DFT results

W-Mo-Sn compound WMoSn in I4/mmm, #139 | AM05 | volume 18.2 Å³ per atom
calcium cadmium oxide Ca2CdO3 in Immm, #71 | SCAN+rVV10 | effective mass of electrons 0.35 mₑ
Hf-Au-Li compound HfAuLi2 in F-43m, #216 | SevenNet-l3i5 (machine-learned potential) | longitudinal wave velocity of the polycrystalline aggregate 3.262 km/s | vt (polycrystal) 1.236 km/s | Debye characteristic temperature from elastic data 162.5 K
Ti3Ni3In2Ga in Amm2 | SG4 | volume 14.9 Å³ per atom
Ni-Ga-Al-In compound Ni6Ga4AlIn in I4/mmm, #139 | PBEsol+DMFT | highest long-lived on-site d-electron moment in the paramagnetic (PM) phase 0.033 μ_B | maximum instantaneous local moment of a d shell 0.961 μ_B | mass enhancement factor 1.198
scheelite-type VScO4, (001) plane strained biaxially by +0.75% | r2SCAN+rVV10 | volume 10.4 Å³ per atom; vs experiment: unstrained VScO4 (I41/amd): volume 11.72 Å³/atom (diffraction)
zirconium molybdenum sulfide ZrMoS4 in Pm, #6, (001) plane strained biaxially by +3% | LDA | mean density of states in a window of roughly ±0.2 eV centred on EF 0.706 states/eV per atom | energy relative to the unstrained structure 21.92 meV/atom | mean in-plane stress (negative in compression) 6.082 GPa
ruthenium silicide RuSi in C2/m, #12 | PBEsol | mean bond length between the Ru site and its 4 nearest neighbours 2.434 Å